Formula & Space group & System & measured & Functional & Remark & Result \\
\hline
FeMnCr$_{4}$B$_{4}$ & #83 & - & - & CHGNet 0.3.0 (machine-learned potential) & - & volume 8.8 Å³ per atom \\
4H-zinc sulphide & - & initial symmetry P63mc, configuration 2 & - & DFT-PBE & doubtful: it includes the strain energy of another functional's geometry & total energy with respect to the P63mc structure (form 1) 0.89 meV/atom \\
ZnBa$_{2}$N$_{2}$ & #139 & - & - & PBEsol+D3 & - & harmonic average of the effective mass of holes over crystal directions 0.619 m0 \\
niobium arsenide & #109 & - & - & DFT-PBEsol & - & modulus of rigidity (Hill average) 91.77 GPa; VRH Young's modulus 234.8 GPa; elastic modulus C$_{11}$ 292.7 GPa; elastic modulus C$_{12}$ 158.8 GPa; elastic modulus C$_{13}$ 117.6 GPa; elastic modulus C$_{33}$ 242.0 GPa \\
Ba$_{2}$Mn$_{2}$Sb$_{3}$Bi & #107 & (001) plane strained biaxially by +3% & - & DFT-PBE & - & unit-cell edge length a 4.626 angstrom; lattice parameter c 24.15 angstrom; density 6.160 g/cc; avg. NN distance r$_{NN}$ 3.112 angstrom; distance from antimony to the closest atom in its first coordination shell 2.761 angstrom; d$_{max}$ from Sb to its first coordination shell 3.619 angstrom \\
GaScYN$_{3}$ & #44 & - & - & BLYP & - & volume 12.7 Å³ per atom \\
Ca$_{4}$Cd$_{4}$As$_{3}$PCl$_{4}$ & #187 & (0001) plane strained biaxially by +1% & - & DFT-PBE & - & out-of-plane strain normal to (0001) -0.241 % \\
GaAuSe$_{2}$ & #129 & - & - & DFT-PBE & doubtful: it includes the strain energy of another functional's geometry & E$_{f}$ -0.19 eV/atom \\
AlIn$_{6}$Sb$_{7}$ & #8 & lattice fixed to that of Ga$_{6}$AlSb$_{7}$ & - & DFT-PBE & - & calculated direct band gap 0.642 eV \\
S$_{3}$MoO$_{12}$ & #148 & - & - & PET-OMAD-S (machine-learned potential) & - & volume 9.8 Å³ per atom \\
SnSiO$_{4}$ & #20 & (001) plane strained biaxially by -1% & - & HSE06@PBE & - & calculated direct band gap 4.845 eV \\
β-bismuth monoiodide & #12 & (100) plane strained biaxially by +3.6% & unstrained BiI (C2/m): volume = 39.78 Å³/atom (diffraction) & r²SCAN+D3(BJ) & - & volume 42.5 Å³ per atom \\